First-principles data

[DFT (PBEsol)] lanthana (space group P6/mmm), under biaxial strain of +1% in the (0001) plane (remark: without LO-TO splitting): highest-frequency Γ mode without LO–TO splitting = 561 cm⁻¹; vs experiment: unstrained La2O3 (P-3m1): highest zone-centre phonon 408 cm⁻¹ (single crystal, Raman spectroscopy)
[DFT (PBEsol)] cubic SrTiO3 (space group Pm-3m), +4.5% biaxial strain in the (001) plane (remark: without LO-TO splitting): highest-frequency Γ mode without LO–TO splitting = 532 cm⁻¹; vs experiment: unstrained SrTiO3 (cubic perovskite, Pm-3m): highest zone-centre phonon 546 cm⁻¹ (earlier experimental reports)